DFT results

Crystal & Symmetry & Case & Functional & Remark & Result & lab value \\
\hline
YMnGeO5 & P-1 & - & r²SCAN+rVV10 & - & computed widest gap near the Fermi level 1.236 eV; computed gap between filled and empty levels 1.236 eV & - \\
4H-SiC & P6_3mc & sulfur atom occupying a carbon lattice site (site 1 of 2), substitution level 1/16 & GFN1-xTB (tight binding) & - & computed widest gap near the Fermi level 0.858 eV; computed gap between filled and empty levels 0.858 eV & undoped SiC (4H, P63mc): band gap 3.25 eV (300 K) \\
HfSn4Se10 & P-3m1 & sulfur atom occupying a selenium lattice site (site 2 of 5), 2.5% S-doped & HSE06+D3 & - & computed widest gap near the Fermi level 1.326 eV; computed gap between filled and empty levels 1.326 eV & - \\
Rb2TeO2F4 & I4/m & strontium atom occupying a rubidium lattice site, substitution level 1/8 & rev-vdW-DF2 & - & computed widest gap near the Fermi level 2.966 eV; computed gap between filled and empty levels 0.000 eV & - \\
AlHfNbO6 & P4_2nm & nitrogen atom occupying an oxygen lattice site (site 1 of 3), 8.33% N-doped & HSE06 & - & computed widest gap near the Fermi level 2.663 eV; computed gap between filled and empty levels 2.663 eV; net spin moment of the cell 1 μB; largest spin moment on one atom 0.700 μB & - \\
Ga2Al2P3Sb & Pm & B substituting for Ga (next to 3 P and 1 Sb), 1 in 8 & PBEsol+D3(BJ) & - & computed widest gap near the Fermi level 0.401 eV; computed gap between filled and empty levels 0.401 eV & - \\
PbZnTe2 & - & neutral vacant zinc site in a sheet, cell size N_atoms = 36 & PBEsol+D3 & - & computed widest gap near the Fermi level 1.234 eV; computed gap between filled and empty levels 0.000 eV & - \\
Au4FBr3 & Cmm2 & - & TM & - & computed widest gap near the Fermi level 1.213 eV; computed gap between filled and empty levels 1.213 eV & - \\
CdZn6Se7 & R3m & - & HSE06 & - & computed widest gap near the Fermi level 1.952 eV; computed gap between filled and empty levels 1.952 eV & - \\
ordered Mg0.5Zn0.5SiP2 & I-4 & tin atom occupying a phosphorus lattice site, substitution level 1/16 & HSE06 & - & computed widest gap near the Fermi level 0.610 eV; computed gap between filled and empty levels 0.610 eV; net spin moment of the cell 1 μB; largest spin moment on one atom 0.205 μB & - \\
Sc4Al3N7 & C2/m & neutral vacant aluminum site (site 2 of 2), cell size N_atoms = 42 & HISS & doubtful: the moment doesn't fit the electron count, so bands are partly filled on this k-mesh & computed widest gap near the Fermi level 1.294 eV; computed gap between filled and empty levels 0.000 eV; net spin moment of the cell 2.5 μB; largest spin moment on one atom 0.629 μB & - \\
Cs3CoCl5 & I4/mcm & neutral Li interstitial, 36-atom cell & r²SCAN+rVV10 & - & computed widest gap near the Fermi level 1.094 eV; computed gap between filled and empty levels 0.000 eV & - \\
gamma-Ba4Ta2O9 & P6_3/m & iridium atom occupying a tantalum lattice site, substitution level 1/4 & r²SCAN0 & doubtful & computed widest gap near the Fermi level 2.445 eV & - \\
ordered In0.5Al0.5B2N3 & P3m1 & - & HSE06 & - & computed widest gap near the Fermi level 1.241 eV; computed gap between filled and empty levels 1.241 eV & - \\
RuOsTe4 & P2/m & neutral antisite tellurium on the osmium sublattice, cell size N_atoms = 24 & LC-ωPBE & doubtful: the moment doesn't fit the electron count, so bands are partly filled on this k-mesh & computed widest gap near the Fermi level 0.708 eV; computed gap between filled and empty levels 0.000 eV; net spin moment of the cell 0.750 μB; largest spin moment on one atom 0.290 μB & - \\
Hf5S8Se2 & - & neutral Se vacancy in a sheet, 30-atom cell & HSE06 & doubtful: the moment doesn't fit the electron count, so bands are partly filled on this k-mesh & computed widest gap near the Fermi level 1.560 eV; computed gap between filled and empty levels 0.000 eV; net spin moment of the cell 1 μB; largest spin moment on one atom 0.272 μB & - \\
wurtzite InP & P6_3mc & aluminum atom occupying an indium lattice site, substitution level 1/24 & HSE06 & - & computed widest gap near the Fermi level 1.518 eV; computed gap between filled and empty levels 1.518 eV & InP (P63mc): band gap 1.42 eV (nanostructure, 300 K, photoluminescence) \\
ordered In0.25Ga0.75N & R3m & - & r2SCAN & - & computed widest gap near the Fermi level 0.910 eV; computed gap between filled and empty levels 0.910 eV & In0.25Ga0.75N (alloy, P63mc): band gap 2.55 eV (film, 105 nm, 295 K, optical transmission) \\
NiSe2O5 & C2/c & gallium atom occupying a nickel lattice site, substitution level 1/4 & HISS & - & computed widest gap near the Fermi level 3.567 eV; computed gap between filled and empty levels 1.099 eV; net spin moment of the cell 1 μB; largest spin moment on one atom 1.802 μB & - \\
montebrasite (LiHAlPO5) & - & neutral vacant aluminum site (site 1 of 2), cell size N_atoms = 36 & LDA & - & computed widest gap near the Fermi level 5.763 eV; computed gap between filled and empty levels 0.000 eV & - \\
TlCdSbBr6 & P312 & neutral vacant bromine site, cell size N_atoms = 27 & CAM-B3LYP & - & computed widest gap near the Fermi level 4.588 eV; computed gap between filled and empty levels 4.588 eV; net spin moment of the cell 1 μB; largest spin moment on one atom 0.594 μB & - \\
Ba3Mn3Zn3Se8S & Cm & far pair & PBE0 & not the ground state & computed widest gap near the Fermi level 2.748 eV; computed gap between filled and empty levels 2.748 eV; net spin moment of the cell 30 μB; largest spin moment on one atom 4.666 μB & - \\
HgZn2Se2Te & P3m1 & neutral Te vacancy, 24-atom cell & r2SCAN & - & computed widest gap near the Fermi level 1.148 eV; computed gap between filled and empty levels 1.148 eV & - \\
alpha-BaZrP2O8 & C2/m & - & HSE06 & - & computed widest gap near the Fermi level 6.160 eV; computed gap between filled and empty levels 6.160 eV & - \\
K2NaIrH6 & Fm-3m & titanium atom occupying an iridium lattice site, substitution level 1/4 & PBEsol & - & computed widest gap near the Fermi level 1.364 eV; computed gap between filled and empty levels 0.000 eV & - \\
Ag3VTe4 & P-43m & sodium atom occupying a silver lattice site, substitution level 1/12 & r²SCAN+D3(BJ) & - & computed widest gap near the Fermi level 0.542 eV; computed gap between filled and empty levels 0.542 eV & - \\
Tl3TaS3Se & R3m & Hg substituting for Tl, 1 in 12 & DD-r²SCANH & - & computed widest gap near the Fermi level 1.234 eV; computed gap between filled and empty levels 1.203 eV; net spin moment of the cell 1 μB; largest spin moment on one atom 0.305 μB & - \\
Cd6HgSe7 & R3m & neutral Li interstitial, 42-atom cell & r²SCAN+D3(BJ) & - & computed widest gap near the Fermi level 0.597 eV; computed gap between filled and empty levels 0.000 eV & - \\
FeSi4P4 & P1 & ruthenium atom occupying an iron lattice site, substitution level 1/4 & HSE06 & - & computed widest gap near the Fermi level 1.985 eV; computed gap between filled and empty levels 1.985 eV & undoped FeSi4P4 (P1): band gap 1.18 eV (powder, diffuse reflectance) \\
VCl3 & P-31m & neutral vacant chlorine site, cell size N_atoms = 24 & HSE06+D3(BJ) & doubtful & computed widest gap near the Fermi level 0.997 eV & VCl3 (R-3): band gap 2.08 eV (film, 1 layer, 4.3 K, scanning tunnelling spectroscopy) \\
ordered Cd0.6Hg0.4Se0.8Te0.2 & P1 & zinc atom occupying a mercury lattice site (next to 2 Se and 2 Te), substitution level 1/6 & HSE06 & - & computed widest gap near the Fermi level 0.752 eV; computed gap between filled and empty levels 0.752 eV & - \\
ordered Ga0.25Al0.75P0.5Sb0.5 & Cm & selenium atom occupying a phosphorus lattice site (next to 2 Al and 2 Ga), substitution level 1/12 & HSE06 & - & computed widest gap near the Fermi level 1.093 eV; computed gap between filled and empty levels 0.000 eV & - \\